Q: What does r2SCAN+rVV10 give for BaThO3 (Imma)?
A: The ΔHf is -3.67 eV per atom.

Experiment gives As2Se3 (P21/c) a formation enthalpy of -85.9 kJ/mol (at 298 K, by fluorine combustion calorimetry).
Task: estimate the r2SCAN+D4 result for alpha-As2Se3.
Answer: ΔHf -0.14 eV per atom

Task: estimate the r2SCAN+rVV10 result for K2IBr (Fm-3m).
Answer: ΔHf -1.78 eV per atom

Task: estimate the DFT (PBE) result for RbTlO (C2/m).
Answer: ΔHf -0.93 eV per atom

Q: What does r2SCAN meta-GGA give for MoFe2 Laves phase (P63/mmc)?
A: The ΔHf is 0.14 eV per atom.

Q: What does r2SCAN meta-GGA give for half-Heusler ScPtSb (F-43m)?
A: The ΔHf is -1.31 eV per atom.

As measured, V2O5 (Pmmn) has a formation enthalpy of -370.6 kcal/mol (298.15 K).
Q: What does r2SCAN+rVV10 give for V2O5 (Cmcm)?
A: The ΔHf is -2.45 eV per atom.

Q: What does r2SCAN+U give for Cs3NiSiO5 (P21)?
A: The ΔHf is -1.92 eV per atom.

Q: What does r2SCAN meta-GGA give for YBiAl2O6 (Pmc21)?
A: The ΔHf is -2.94 eV per atom.

Q: What does r2SCAN meta-GGA give for FeCoAs4 (C2/m) (no spin)?
A: The ΔHf is -0.19 eV per atom.

Q: What does r2SCAN+rVV10 give for TaW4S (P4/nmm)?
A: The ΔHf is -0.25 eV per atom.

Task: estimate the r2SCAN+rVV10 result for RbAuBr3 (C2/m).
Answer: ΔHf -0.96 eV per atom

Q: What does r2SCAN0 give for LiSrAlF6 (F-43m)?
A: The ΔHf is -3.94 eV per atom.

Task: estimate the r2SCAN meta-GGA result for RbLi3O2 (C2/m).
Answer: ΔHf -1.70 eV per atom

When NbNi3 (Pmmn) is measured, the formation enthalpy is -130 kJ/mol, or -0.33 eV per atom (give or take 0.049, by calorimetry).
Q: What does r2SCAN meta-GGA give for D022 NbNi3?
A: The ΔHf is -0.27 eV per atom.

Task: estimate the DFT (PBE) result for W2Os (I4/mcm).
Answer: ΔHf 0.26 eV per atom